Simulation summary

orthorhombic Sr$_2$NiSi (Cmcm, #63), (100) facet, slab: large; BEEF-vdW, on RPBE's structures; adsorption energy of O by BEEF-vdW -1.79 eV
monoclinic BiInO$_4$ (P2$_1$/c, #14), (11$\bar{1}$) facet; HSE06, as a correction to r²SCAN+rVV10 (remark: a learned potential puts a cut that couldn't be used 0.09 J/m² lower); ionisation energy by HSE06 8.88 eV; electron affinity by HSE06 at the most stable face 7.52 eV
Mg2SeS (P-4m2); HSEsol; volume 24.1 Å³/atom
rhombohedral Er$_2$CO (R$\bar{3}$m, #166); DFT-HSE06 (remark: 4f levels left out); computed band gap 0.28 eV
BaSrZrSnO6 (F-43m); DFT-r2SCAN; depth of the self-trapped electron's level 1.93 eV; electron self-trapping energy 0.58 eV; self-trapping energy of an electron on a metal or metalloid 0.58 eV
tetragonal Ni$_8$Si (I4/mmm, #139), (211) facet; DFT-r2SCAN; surface energy 2.38 J/m2
monoclinic Zr$_6$Cr$_7$ (C2/m, #12); DFT-r2SCAN; formation energy 0.13 eV/atom
orthorhombic BaZrTe$_3$ (Pnma, #62); DFT-HSE06; computed least direct gap 0.34 eV; computed band gap with spin-orbit coupling 0.20 eV
orthorhombic PdCu$_7$ (Cmmm, #65); DFT-r2SCAN; magnetic moment 0.00 μB/atom
LiCuAl2Te4 (I-4), (101) surface; DFT-r2SCAN; surface energy 0.39 J/m2
orthorhombic HfTi$_2$N$_4$ (Cmcm, #63); DFT-PBEsol; density 7.76 g/cm³; energy above competing phases 46 meV/atom; states at Fermi level 0.08 per eV per atom
tetragonal La$_{16}$MoPd$_{15}$Sb$_{32}$ (I$\bar{4}$2m, #121); r²SCAN+rVV10; volume 25.6 Å³/atom
cubic ruthenium tetraoxide (P$\bar{4}$3n, #218); DFT-r2SCAN; formation energy -0.68 eV/atom [measured: RuO4 (phase not stated): formation enthalpy -239.3 kJ/mol]
monoclinic Zr$_6$Nb$_6$C$_{11}$ (C2/m, #12); DFT-r2SCAN; bulk modulus 241 GPa
rhombohedral ordered NaBr$_{0.5}$Cl$_{0.5}$ (R$\bar{3}$m, #166); TDDFT on the F centre (PBE0, in an embedded cluster); mean energy of the F centre's absorption band by TDDFT 2.84 eV; photon energy of the lowest part of the F centre's band by TDDFT 2.62 eV; splitting of the F centre's band by TDDFT 0.32 eV
rhombohedral HgIn$_4$P$_4$S (R3m, #160); G0W0 with spin-orbit coupling; computed band gap 1.15 eV
monoclinic Ba$_3$SnP$_3$ (P2$_1$/c, #14); r²SCAN+rVV10; shear modulus 23 GPa; Young's modulus 58 GPa
tetragonal Cu$_2$InBS$_4$ (I$\bar{4}$, #82); DFT-HSE06; computed least direct gap 2.50 eV; density 4.47 g/cm³; energy above competing phases 23 meV/atom
L10 CuAu (P4/mmm); DFT-r2SCAN; volume 14.5 Å³/atom [measured: volume 14.39 Å³/atom (diffraction)]
orthorhombic BaNi$_2$Al$_3$ (Cmcm, #63), (110) facet, without spin polarization; DFT-r2SCAN; work function 2.65 eV
Ba2MnZn2As2O2 (I4/mmm), (001) surface; DFT-r2SCAN; surface energy 0.83 J/m2
tetragonal yttrium oxytelluride (I4/mmm, #139); DFT-r2SCAN; formation energy -3.25 eV/atom
tetragonal Hg$_4$MnGa$_2$Te$_8$ (I$\bar{4}$m2, #119); r²SCAN+rVV10; largest atomic moment 4.35 μB; magnetisation 0.00 T; lead of parallel spins over the best other order -15 meV per magnetic atom
tetragonal LaNi$_2$As$_2$ (I4/mmm, #139); DFT-r2SCAN; computed band gap 0.00 eV
orthorhombic BaPd$_2$Ga (Pmmn, #59); DFT-r2SCAN; volume 23.6 Å³/atom
α-Ta5Si3 (I4/mcm), interstitial F; DFT-r2SCAN; binding energy of one added F atom 0.65 eV; volume that one added F atom takes up 8.8 Å³; change of the cell's net moment with one F atom added 0.00 μB
MnPdAs (F-43m); DFT-r2SCAN; magnetic moment 1.39 μB/atom
monoclinic Sr$_8$Fe$_3$N$_8$ (C2/m, #12); DFT-r2SCAN (remark: the magnetic order is undecided); largest atomic moment 2.56 μB; magnetisation 0.00 T; size of the spin polarisation at Fermi level 0.00 %; lead of parallel spins over the best other order -5 meV per magnetic atom
Zr4GaC2 (P63/mmc); DFT-r2SCAN; shear modulus 80 GPa; Young's modulus 200 GPa
hexagonal MgV$_{64}$Si$_{31}$C$_{32}$ (P$\bar{6}$m2, #187); DFT-r2SCAN; density 5.25 g/cm³; energy above competing phases 48 meV/atom; cohesive energy 5.96 eV/atom; states at Fermi level 0.49 per eV per atom
2H delafossite silver aluminium oxide; DFT-HSE06; magnetic moment 0.00 μB/atom
HgGaSbTe (R3m), (10-11) surface; DFT-r2SCAN; surface energy 0.42 J/m2